Calculated properties

Q: What does PET-MAD-S 1.6 (machine-learned potential) give for cubic perovskite strontium stannate?
A: The bulk modulus B is 160 GPa.

Q: What does MACE-MPA-0 (machine-learned potential) give for AlCoCu₂ in #160?
A: The bulk modulus B is 132 GPa.

Q: What does GGA-PBEsol give for CaZnO2 in C2/m?
A: The bulk modulus B is 126 GPa.

Q: What does PET-OMAD-S (machine-learned potential) give for CGe₃ in #156?
A: The bulk modulus B is 96 GPa.

Task: estimate the r²SCAN result for ScYN2 in P4/mmm.
Answer: bulk modulus B 186 GPa

Q: What does SevenNet-0 (machine-learned potential) give for Mg3Cd4HgSe8 in Pm?
A: The bulk modulus B is 44 GPa.

Task: estimate the GGA-PBEsol result for ordered Hf₀.₂₅Zr₀.₇₅O₂ in #115.
Answer: bulk modulus B 195 GPa

Task: estimate the GGA-PBEsol result for Mo₅N₆W in #12.
Answer: bulk modulus B 387 GPa

Measurements on NbN (hexagonal epsilon-NbN, P63/mmc) find a bulk modulus of 373.3 GPa (ceramic, 300 K, ultrasonic interferometry).
Task: estimate the GGA-PBE result for niobium nitride in #186.
Answer: bulk modulus B 226 GPa

Q: What does GGA-PBE give for ordered Sn₀.₂₅Ge₀.₂₅Si₀.₅O₂ in #47?
A: The bulk modulus B is 220 GPa.

Q: What does PBE+D3(BJ) give for Cd₂Cl₃P₃Ti₂ in #12?
A: The bulk modulus B is 38 GPa.

Task: estimate the DFT-LDA result for ordered GaTe₀.₂₅Se₀.₂₅S₀.₅ in #156.
Answer: bulk modulus B 38 GPa

Task: estimate the GGA-PBEsol result for AlAs₃B₂ in #156.
Answer: bulk modulus B 103 GPa

Q: What does MACE-MPA-0 (machine-learned potential) give for FeH₂Hf in #65?
A: The bulk modulus B is 191 GPa.

Measurements on CuInTe2 (I-42d) at ambient pressure find a bulk modulus of 45 GPa (at room temperature).
Q: What does PET-MAD-S 1.6 (machine-learned potential) give for CuAu-ordered copper indium telluride in #115 (2 GPa)?
A: The bulk modulus B is 57 GPa.

Task: estimate the EAM (force field) result for Ni₂PdPt in #139.
Answer: bulk modulus B 200 GPa